Calculated properties

crystal & symmetry & system & measured & method & volume [Å³ per atom] \\
\hline
Sc$_3$In$_2$Ga$_2$N$_7$ & R3m & - & - & HSE06 & 11.1 \\
TiO$_2$ & P6$_3$/mmc & - & TiO2 (P42/mnm): volume 10.38 Å³/atom (diffraction) & rigid-ion Morse (force field) & 23.3 \\
TaFeN$_4$ & P2$_1$2$_1$2 & - & - & PBEsol & 8.8 \\
TlNO$_2$ & P3$_1$21 & under biaxial strain of -2.4% in the (0001) plane & - & r2SCAN & 15.9 \\
C$_5$H$_5$BrNO$_4$Re & P$\bar{1}$ & under 3 GPa pressure & C5H5BrNO4Re (P-1) at ambient pressure: volume 12.58 Å³/atom (293 K, diffraction) & PET-OMat-S+D3(BJ) (machine-learned potential) & 10.7 \\
Fe$_3$AlGe$_2$ & P6/mmm & alternating spin-up and spin-down (0001) planes & - & PBEsol & 13.9 \\
Hg$_2$SO$_4$ & P2/c & under biaxial strain of -1.2% in the (001) plane & unstrained Hg2SO4 (P2/c): volume 16.59 Å³/atom (295 K, diffraction) & MACE-MPA-0+D3(BJ) (machine-learned potential) & 17.2 \\
Mg$_2$AlNbO$_6$ & Fm$\bar{3}$m & - & - & LDA & 10.5 \\